First-principles data

| Formula | Symmetry | Case | measured | Functional | Remark | Result |
|---|---|---|---|---|---|---|
| BaSrHfZrO6 | F-43m | +1% biaxial strain in the (001) plane | - | r²SCAN | - | atomic volume 14.6 Å^3/atom |
| LaCoPtSi2 | I-4m2 | - | - | PBEsol | - | atomic volume 16.8 Å^3/atom |
| Cd4SSe2Te | P3m1 | - | - | PBEsol | - | atomic volume 28.8 Å^3/atom |
| MgSnS3 | P1 | - | - | LDA | - | hole effective mass (harmonic mean over directions) 1.005 m_0 |
| InGaO3 | R-3 | +1.12% shear strain between [1-100] and [11-20] | - | PET-OMAD-S (machine-learned potential) | - | elastic strain energy 0.362 meV atom⁻¹; shearing stress 0.920 GPa |
| Hf3MoN4 | Imm2, orthorhombic | - | - | TPSS | - | electronic DOS in a window of about ±0.2 eV centered on the Fermi energy 0.349 states/eV per atom |
| CdCl2 | P-3m1, trigonal | - | - | PET-MAD-S 1.6+D3(BJ) (machine-learned potential) | - | total energy with respect to the R-3m structure 3.27 meV atom⁻¹ |
| B5N8Sc3 | C2, monoclinic | - | - | BLYP | doubtful | hole effective mass (harmonic mean over directions) 2.280 m_0 |
| SnSi3O8 | C2/m | +2% uniaxial strain along [010], other dimensions held | - | rigid-ion Morse (force field) | - | elastic strain energy 5.125 meV atom⁻¹; uniaxial stress (tension positive) 8.561 GPa |
| AlCu | Pm-3m, cubic | in the RhAl lattice | - | PET-OMat-S (machine-learned potential) | - | elastic stiffness c11 97.89 GPa; elastic stiffness c12 109.9 GPa; elastic stiffness c44 47.12 GPa |
| baddeleyite-type HfO2 | - | - | HfO2 (monoclinic, P21/c): refractive index 2.01 (film, at 550 nm, spectroscopic ellipsometry); HfO2 (phase not stated): electronic permittivity 4 (from refractive index squared) | LDA | - | lowest optical phonon frequency at Γ (imaginary shown as negative) 125.7 cm^-1; direction-averaged optical dielectric constant 4.920; polarization-averaged long-wavelength refractive index 2.218 |
| Bi2SSb2Te5 | Pm, monoclinic | +3% [100] uniaxial strain | - | PBE+D3(BJ) | - | longest center-to-vertex distance in the Bi coordination polyhedron 3.252 Å; mean transverse normal strain -1.037 % |